Simulation summary

YCuOS (No. 25), +0.8% (001) biaxial strain
functional: PBEsol
remark: doubtful
lattice strain perpendicular to the (001) planes: -0.720 %

indium gallium oxide (InGaO3) (No. 148)
functional: MACE-MPA-0 (machine-learned potential)
elastic stiffness constant C44: 66.25 GPa
Hill-averaged Poisson ratio: 0.316
longitudinal sound velocity v_l (polycrystalline): 6.313 km s⁻¹
aggregate shear-wave velocity V_S: 3.272 km s⁻¹
Debye temperature Θ_D from the average sound velocity: 482.6 K

2H-CuScO2 (P63/mmc)
functional: r2SCAN
K_0: 150 GPa

Ge2InGaTe5 (No. 156)
functional: rVV10
density of states at the Fermi energy: 0.408 states/eV per atom

Ba2TiOF6 (Cc), -1.5% uniaxial strain along [010]
functional: PBEsol
cell volume per atom: 15.1 Å^3/atom
experimental value: unstrained Ba2TiOF6 (Cc): volume 15.49 Å³/atom (diffraction)

ordered InSe0.875S0.125 (No. 6)
functional: r2SCAN+D3(BJ)
unit-cell parameter a: 6.932 Å
b-axis lattice constant: 4.005 Å
unit-cell parameter c: 16.97 Å
D_calc: 5.348 g/cm3
avg. NN distance r_NN: 2.622 Å
conventional unit cell angle β: 97.82 °

zinc-blende SnC
functional: PET-OMAD-S (machine-learned potential)
hardness (Vickers, empirical estimate): 12.14 GPa
longitudinal sound velocity v_l (polycrystalline): 5.877 km s⁻¹
aggregate shear-wave velocity V_S: 3.436 km s⁻¹
Debye temperature Θ_D from the average sound velocity: 450.7 K

strontium lead hafnium oxide (SrPbHf2O6) (No. 123)
functional: LDA
D_calc: 9.312 g/cm3
avg. NN distance r_NN: 2.190 Å
unit-cell parameter a: 4.054 Å
unit-cell parameter c: 8.113 Å
average Pb-site bond length (12 nearest neighbors): 2.892 Å

manganese iron niobium oxide (Mn2Fe2Nb2O9) (No. 165)
functional: r2SCAN
computed gap between occupied and unoccupied bands at the sampled k-points (may overestimate the band gap, reported as 0 below 0.1 eV): 0.00 eV

alpha-GaPO4 (No. 152), +3.6% (0001) biaxial strain
functional: GLLB-SC
electron effective mass: 0.54 m₀

InOCl, nanosheet, biaxial in-plane strain ε = -1.2%
functional: PBE
lowest Γ-point phonon frequency excluding acoustic modes (imaginary reported as negative): 67.71 cm⁻¹

barium lithium scandium oxide (Ba2LiScO4) (No. 123), +1% (001) biaxial strain
functional: RPBE
computed energy gap: 2.04 eV

zinc-blende Si0.5Ge0.5, (110) plane strained biaxially by +1.6%, remaining dimensions unchanged
functional: PET-MAD-S 1.6 (machine-learned potential)
lowest Γ-point phonon frequency excluding acoustic modes (imaginary reported as negative): 394.6 cm⁻¹

Zn2SSe (P3m1), +0.75% uniaxial strain along [11-20]
functional: PET-OMat-S (machine-learned potential)
cell volume per atom: 22.0 Å^3/atom

Cd5ZnS6 (P3m1), +0.5% biaxial strain in the (0001) plane
functional: PBE
strain energy: 0.347 meV per atom
average in-plane stress (tensile positive): 0.430 GPa

Ni3Au2CuSn6 (P-3m1)
functional: PET-OMat-S (machine-learned potential)
Voigt–Reuss–Hill shear modulus: 36.97 GPa
Hill Young's modulus E_H: 97.82 GPa
elastic stiffness constant C11: 128.6 GPa
elastic stiffness constant C12: 74.10 GPa
elastic stiffness constant C13: 65.76 GPa
elastic stiffness constant C33: 163.4 GPa

indium sodium oxide (In3Na5O4) (No. 12)
functional: SevenNet-0 (machine-learned potential)
Voigt–Reuss–Hill shear modulus: 11.13 GPa
Hill Young's modulus E_H: 30.64 GPa
Hill-averaged Poisson ratio: 0.376
longitudinal sound velocity v_l (polycrystalline): 3.793 km s⁻¹
aggregate shear-wave velocity V_S: 1.691 km s⁻¹
Debye temperature Θ_D from the average sound velocity: 214.4 K

Ag4TeO5 (P-1), on the lattice of Na4TeO5
functional: PBEsol
avg. NN distance r_NN: 2.076 Å

Ru2P (Fm-3m)
functional: PBEsol
lowest Γ-point phonon frequency excluding acoustic modes (imaginary reported as negative): 211.5 cm⁻¹

manganese nickel silver phosphide (Mn3Ni2AgP3) (No. 38), -1.6% (001) biaxial strain
functional: LDA
computed energy gap: 0.00 eV

gallium aluminum arsenide (Ga2AlAs3) (No. 146)
functional: PBE+D3(BJ)
formation enthalpy: -0.35 eV/atom

bismuth nickel oxide (BiNiO3) (No. 161), magnetic moments reversed on every other (0001) plane
functional: PBE
ΔE relative to the ferromagnetic (FM) start: 17.07 meV per Ni atom

GaIn3O6 (Cm), +2.4% biaxial strain in the (001) plane, other dimensions held
functional: PBE
strain energy: 8.874 meV per atom
average in-plane stress (tensile positive): 4.523 GPa

Sn3Si3C4Ge2 (P3m1), -4.5% uniaxial strain along [1-100], other dimensions held
functional: rev-vdW-DF2
computed energy gap: 0.00 eV